Computed values

Task: estimate the GFN1-xTB (tight binding) result for titania [Pna2₁, no. 33] (-2% [010] uniaxial strain).
Answer: cell volume per atom 21.1 Å³/atom
As measured, unstrained TiO2 (P42/mnm) has a volume of 10.41 Å³/atom (diffraction).

Task: estimate the r²SCAN+D3(BJ)-ATM result for Y₄Se₃O₄ [Amm2, no. 38].
Answer: cell volume per atom 17.8 Å³/atom

Q: What does r2SCAN give for C40 VSi2 [P6222] (+2.4% uniaxial strain along [11-20])?
A: The cell volume per atom is 12.7 Å³/atom.
In experiments on unstrained VSi2 (P6422), the volume is 12.82 Å³/atom (diffraction).

Task: estimate the OFR2 result for rock-salt ZrN [Fm-3m] (-1.6% biaxial strain in the (110) plane).
Answer: cell volume per atom 11.7 Å³/atom
Experiment gives unstrained ZrN (Fm-3m) a volume of 11.99 Å³/atom (diffraction).

Task: estimate the PBEsol result for Mg₂Cd₄Se₅Te [P3m1, no. 156].
Answer: cell volume per atom 28.5 Å³/atom

Q: What does PBEsol give for AgAuCuSbS₄ [P222, no. 16]?
A: The cell volume per atom is 26.6 Å³/atom.

Q: What does r2SCAN give for Al₂B₅N₆P [R3m, no. 160] ((0001) biaxial strain, ε = -1.5%)?
A: The cell volume per atom is 7.8 Å³/atom.

Task: estimate the PBEsol result for LaO2 [C2/m].
Answer: cell volume per atom 15.1 Å³/atom

Task: estimate the HSE06 result for SrPtZnAl2 [I4mm].
Answer: cell volume per atom 20.6 Å³/atom

Task: estimate the vdW-DF2 result for Co₈B₃C [P422, no. 89] (remark: doubtful).
Answer: cell volume per atom 9.3 Å³/atom

Task: estimate the PBEsol result for Mg₂AuAg [P4/mmm, no. 123].
Answer: cell volume per atom 17.4 Å³/atom

Q: What does revTPSS give for TaWSi₂C₄ [P3m1, no. 156]?
A: The cell volume per atom is 11.8 Å³/atom.

Q: What does CHGNet 0.3.0+D3(BJ) (machine-learned potential) give for zinc(II) oxide [P3m1, no. 156]?
A: The cell volume per atom is 12.1 Å³/atom.
Experimentally, ZnO (P63mc) has a volume of 11.90 Å³/atom (293 K, diffraction).

Task: estimate the rVV10 result for TaNbGe [I4mm, no. 107].
Answer: cell volume per atom 17.6 Å³/atom

Task: estimate the r2SCAN result for WTiZrSnS₈ [P1̄, no. 2].
Answer: cell volume per atom 22.2 Å³/atom

Q: What does PET-OMAD-S (machine-learned potential) give for Mg₃ZnSeTe₃ [Cm, no. 8] ((100) biaxial strain, ε = -0.75%)?
A: The cell volume per atom is 29.9 Å³/atom.

Q: What does HSE06 give for FeCd₂Ag [P4/mmm, no. 123] (remark: doubtful)?
A: The cell volume per atom is 18.2 Å³/atom.

Q: What does SevenNet-l3i5 (machine-learned potential) give for BaAuAs₂ [Cmcm, no. 63]?
A: The cell volume per atom is 25.8 Å³/atom.

Task: estimate the BLYP result for Ca₃BeN₂O [P4/mmm, no. 123].
Answer: cell volume per atom 14.9 Å³/atom

Task: estimate the HSE06 result for NaNiO2 [P21/c].
Answer: cell volume per atom 9.8 Å³/atom
Experimentally, NaNiO2 (C2/m) has a volume of 9.98 Å³/atom (diffraction).

Q: What does GAM give for cadmium(II) sulfide [P4₂/mnm, no. 136]?
A: The cell volume per atom is 28.3 Å³/atom.
In the lab, CdS (F-43m) shows a volume of 24.81 Å³/atom (diffraction).

Q: What does PET-MAD-S 1.6 (machine-learned potential) give for NbW₃Ti₂C₃ [P3m1, no. 156]?
A: The cell volume per atom is 12.7 Å³/atom.

Q: What does rev-vdW-DF2 give for AlB2-type hafnium diboride [P6/mmm, no. 191]?
A: The cell volume per atom is 9.9 Å³/atom.
In experiments on it, the volume is 9.90 Å³/atom (diffraction).

Task: estimate the rVV10 result for AgAuN4Te2 [P-1] (+0.75% uniaxial strain along [010]).
Answer: cell volume per atom 26.4 Å³/atom

Q: What does r2SCAN give for YScAl₂N₄ [P4/mmm, no. 123]?
A: The cell volume per atom is 11.1 Å³/atom.

Q: What does PBEsol give for Mg₂Sb₃As [C2, no. 5]?
A: The cell volume per atom is 28.3 Å³/atom.

Q: What does MS0 give for boron arsenate [F4̄3m, no. 216]?
A: The cell volume per atom is 15.4 Å³/atom.
As measured, BAsO4 (P3121) has a volume of 10.25 Å³/atom (diffraction).

Task: estimate the PET-OMAD-S (machine-learned potential) result for Sn₂CuIn [P4/mmm, no. 123] (remark: doubtful: it relaxed to a cell whose proportions differ from the given one's by over 8%).
Answer: cell volume per atom 22.1 Å³/atom

Task: estimate the PBEsol result for Ti₃WZn₂ [P4/mmm, no. 123].
Answer: cell volume per atom 15.3 Å³/atom

Q: What does MACE-MPA-0 (machine-learned potential) give for BaMg₂Zn₂ [C2/m, no. 12]?
A: The cell volume per atom is 27.3 Å³/atom.

Q: What does CHGNet 0.3.0 (machine-learned potential) give for Ni3ZnC [Pm-3m]?
A: The cell volume per atom is 10.6 Å³/atom.

Task: estimate the PBEsol result for In₅PAs₂Sb₂ [Imm2, no. 44].
Answer: cell volume per atom 30.0 Å³/atom